First-principles data

1T-platinum disulfide (P3̄m1, #164), r2SCAN+rVV10 optimized structure by r2SCAN with spin-orbit coupling => calculated band gap 0.8 eV [lab value: band gap = 0.95 eV]
nickel sulfate (Cmcm, #63) by LDA => calculated band gap 0.7 eV
CeN (Fm-3m) by MS2 => calculated band gap 0.0 eV [lab value: band gap = 0 eV (a metal, no gap)]
AgBiP₂Se₆ (R3̄, #148) by r²SCAN => calculated band gap 1.7 eV [lab value: band gap = 1.44 eV (single crystal, optical transmission)]
1T-vanadium diselenide by HSE06+D3 => calculated band gap 0.0 eV
tin(IV) fluoride (I4/mmm, #139) by HSE06 => calculated band gap 5.7 eV
RbSb (P212121) by HSEsol => calculated band gap 1.1 eV [lab value: band gap = 0.88 eV]
cubic barium titanate by r2SCANh => calculated band gap 3.0 eV [lab value: band gap = 3.41 eV (thermal gap from high-temperature equilibrium conductivity (above 600 C), conductivity minimum vs PO2)]
cubic cesium lead chloride (Pm3̄m, #221) by HSE06 => calculated band gap 2.9 eV
calcium dialuminate (C2/c, #15) by optB86b-vdW => calculated band gap 4.1 eV
Ba₂Cu₃NaS₅ (C2/m, #12), at the r²SCAN equilibrium geometry by r2SCANh => calculated band gap 1.3 eV
zincblende zinc telluride by HSE06 => calculated band gap 2.1 eV [lab value: band gap = 2.39 eV (2 K)]